According to DFT (r2SCAN), AlSc3O6 (R3) (+3% uniaxial strain along [0001]) has a calculated lowest direct bandgap of 4.949 eV.
According to DFT (r2SCAN), zinc blende Si0.5Ge0.5 (F-43m) has a calculated lowest direct bandgap of 2.134 eV.
According to DFT-PBE, GaInO3 (R3c) (on the lattice of InAlO3) has a calculated lowest direct bandgap of 2.389 eV. Experimentally, unstrained GaInO3 (β-Ga2O3 type, C2/m) has a band gap of 3.3 eV (approximate).
At the DFT-PBEsol level, ordered AlP0.8As0.2 (I-4) shows a calculated lowest direct bandgap of 1.825 eV.
At the GW (G0W0@PBE) level, ordered ZnS0.5Se0.5 (P-4m2) shows a calculated lowest direct bandgap of 2.650 eV.
At the PBE0 level, ordered In0.5Ga0.5P (P3m1) shows a calculated lowest direct bandgap of 2.165 eV. As measured, In0.5Ga0.5P (alloy, F-43m) has a band gap of 1.98 eV.
According to GW (G0W0@PBE), ZnTe (zinc telluride) (-1% biaxial strain in the (001) plane) has a calculated lowest direct bandgap of 1.976 eV. As measured, unstrained ZnTe (F-43m) has a band gap of 2.3 eV (bulk).
At the DFT-PBE level, Sn2HfSiO8 (Pmmm) shows a calculated lowest direct bandgap of 1.723 eV.
At the PBE+D3(BJ) level, GeSi2O6 (C222) (at 12 GPa) shows a calculated lowest direct bandgap of 4.933 eV.
At the GW (G0W0@PBE) level, ordered Ge0.5Si0.5S2 (I-4) (+3.6% uniaxial strain along [110]) shows a calculated lowest direct bandgap of 4.020 eV.
According to hybrid DFT (HSE06), CuSbCl4 (P2/m) (on the lattice of CuSbBr4) has a calculated lowest direct bandgap of 1.187 eV.
According to HSE06@PBE, cubic perovskite strontium hafnium oxide (+0.8% uniaxial strain along [110]) has a calculated lowest direct bandgap of 5.797 eV. When SrHfO3 (Pnma) is measured, the band gap is 6.1 eV (film, spectroscopic ellipsometry).
At the HSE06@PBE level, AgNaO (I4/mmm) (started as I4/mmm) shows a calculated lowest direct bandgap of 2.577 eV.
At the HSE06@PBE level, ZrHfBa2O6 (P4/mmm) shows a calculated lowest direct bandgap of 5.388 eV.
At the GW (G0W0@PBE) level, tetragonal PbTiO3 (P4mm) (-3% biaxial strain in the (001) plane) shows a calculated lowest direct bandgap of 4.327 eV.
According to HSE06@PBE, Mg3P2 (Ia-3) has a calculated lowest direct bandgap of 2.295 eV. As measured, Mg3P2 (Ia-3) has a band gap of 1.6 eV (approximate value).
According to HSE06@PBE, cubic perovskite lanthanum aluminium oxide (+1% biaxial strain in the (111) plane) has a calculated lowest direct bandgap of 5.250 eV. Experimentally, unstrained LaAlO3 (perovskite, R-3c) has a band gap of 5.6 eV.
According to hybrid DFT (HSE06), BiSbSe2Te (R3m) (+1.5% biaxial strain in the (0001) plane, other dimensions held) has a calculated lowest direct bandgap of 0.708 eV. As measured, unstrained BiSbSe2Te (alloy, R-3m) has a band gap of 0.26 eV (5 K, onset of infrared transmittance).
According to hybrid DFT (HSE06), a sheet of ScSbSeTe2 (on the lattice of AsSbSeTe2) has a calculated lowest direct bandgap of 1.814 eV.
According to hybrid DFT (HSE06), CaSO4 (anhydrous calcium sulfate) (F-43m) (-1% uniaxial strain along [111]) has a calculated lowest direct bandgap of 6.567 eV.
According to DFT-PBE, ordered Ge0.625Si0.375 (P3m1) (+1% biaxial strain in the (0001) plane) has a calculated lowest direct bandgap of 0.209 eV.
According to GLLB-SC, ScAlO3 perovskite (Pnma) (+3% uniaxial strain along [001]) has a calculated lowest direct bandgap of 7.778 eV.
At the PBE0 level, ordered AlAs0.5P0.5 (R3m) (+1.5% biaxial strain in the (11-20) plane) shows a calculated lowest direct bandgap of 3.533 eV.
At the PBE0@PBE level, Ca4NSbBr2 (I-4m2) (at 2 GPa) shows a calculated lowest direct bandgap of 3.063 eV.